Calculated properties

When monoclinic AgAuO$_{2}$Sn [C2/c] is calculated with MACE-MPA-0 (machine-learned potential), the volume per atom is 17.5 Å^3/atom.
We ran rVV10 on hexagonal gallium monotelluride [P6$_{3}$/mmc] (+2.4% uniaxial strain parallel to [1$\bar{1}$00]) and found that its volume per atom is 32.1 Å^3/atom. As measured, unstrained GaTe (C2/m) has a volume of 29.94 Å³/atom (diffraction).